GaAl2N3 (I4/mmm); rev-vdW-DF2; computed bandgap 2.55 eV; vs measured: GaAl2N3 (alloy, P63mc): band gap = 4.87 eV (film, optical transmittance and reflectance)
zincblende AlP (F4̄3m), under biaxial strain of +1% in the (001) plane; B3LYP; computed bandgap 2.96 eV; vs measured: unstrained AlP (F-43m): band gap = 2.45 eV (300 K, indirect absorption edge)
alpha-AlF₃ (R3̄c), under biaxial strain of -3% in the (0001) plane; PBE0@PBE; computed bandgap 11.30 eV; vs measured: unstrained AlF3 (R-3c): band gap = 11.0 eV (approximate value)
Al₃Ag (P4/mmm); LDA; computed bandgap 0.00 eV
LaI₃ (Fm3̄m); LDA; computed bandgap 1.08 eV; vs measured: LaI3 (Cmcm): band gap = 3.3 eV
Al₂NP (P3m1); HSE06; computed bandgap 0.17 eV
Mg3Sb2 (P-3m1), at 3 GPa; PBEsol (remark: doubtful: the gap is so narrow that the bands may be crossed or inverted); computed bandgap 0.07 eV; vs measured: Mg3Sb2 (P-3m1) at ambient pressure: band gap = 0.8 eV
cuprite (Cu₂O); GW (G₀W₀@PBE); computed bandgap 1.32 eV; vs measured: band gap = 2.17 eV (cuprite)
BeCdSSe (P3m1), under biaxial strain of -2.4% in the (0001) plane; PBE; computed bandgap 0.78 eV
nickeline (NiAs) (P6₃/mmc); WC; computed bandgap 0.00 eV; vs measured: band gap = 0 eV (niccolite, metallic, no gap)
HfZrSi₂O₈ (I4̄m2); LDA; computed bandgap 4.73 eV
rock-salt HfC (Fm-3m), -3% uniaxial strain along [001]; PBE; computed bandgap 0.00 eV
tetragonal SrC₂, [110] axis strained uniaxially by +1%; PBE; computed bandgap 1.72 eV
KCdBi (P4/nmm); WC; computed bandgap 0.00 eV
chalcopyrite GaAlAs₂ (I4̄2d); HSE06@PBE; computed bandgap 2.00 eV
tetragonal perovskite PbTiO₃, under biaxial strain of -0.8% in the (001) plane; HSE06; computed bandgap 2.96 eV
PtTe₂ (P3̄m1); PBEsol; computed bandgap 0.00 eV; vs measured: PtTe2 (layered 1T, P-3m1): band gap = 0.5 eV (monolayer, scanning tunneling spectroscopy)
HgTe (F4̄3m); PBEsol+D3(BJ); computed bandgap 0.00 eV; vs measured: band gap = 0.0 eV (300 K)
Al2PSb (P-4m2), +2.4% uniaxial strain along [110], other dimensions held; GLLB-SC; computed bandgap 1.31 eV
CdHgS2 (P3m1); RPBE; computed bandgap 0.55 eV
rocksalt LiCl, under 5 GPa; GW (G₀W₀@PBE); computed bandgap 9.38 eV; vs measured: LiCl (rock salt, Fm-3m) at ambient pressure: band gap = 9.4 eV (mostly low-temperature values)
antiperovskite Ca₃NSb, uniaxial [001] strain of +3.6%, laterally clamped; PW91; computed bandgap 0.32 eV
InGaO₃ II; GW (G₀W₀@PBE); computed bandgap 2.90 eV; vs measured: InGaO3 (β-Ga2O3 type, C2/m): band gap = 3.3 eV (approximate)
rocksalt LaTe (Fm3̄m), (111) plane strained biaxially by -4.5%, remaining dimensions unchanged; PBE; computed bandgap 0.00 eV; vs measured: unstrained LaTe (NaCl type, Fm-3m): band gap = 0 eV (a metal, no gap)
SrSe (Fm-3m), on the lattice of SrS; PBE; computed bandgap 1.91 eV; vs measured: unstrained SrSe (NaCl type, Fm-3m): optical gap = 3.73 eV (300 K, absorption edge)
fluorite-type SrCl2 (Fm-3m); PBEsol; computed bandgap 5.26 eV; vs measured: band gap = 7.5 eV
LiI (Cmcm); HSE06@PBE; computed bandgap 4.89 eV; vs measured: LiI (NaCl structure, Fm-3m): band gap = 6.1 eV
LiNbO₂ (P6₃/mmc), under biaxial strain of +0.75% in the (0001) plane; HSE06@PBE; computed bandgap 2.38 eV
A15 V₃Si; PBE; computed bandgap 0.00 eV; vs measured: band gap = 0 eV (a metal, no gap)
V2C (P-3m1); optB88-vdW; computed bandgap 0.00 eV; vs measured: VC0.5 (alloy, orthorhombic, Pbcn): band gap = 0 eV (a metal, no gap)
TiSiC₂ (R3m), under biaxial strain of -1% in the (0001) plane; WC; computed bandgap 1.20 eV
AlAs; GW (G₀W₀@PBE); computed bandgap 2.06 eV; vs measured: band gap = 2.16 eV (approximate)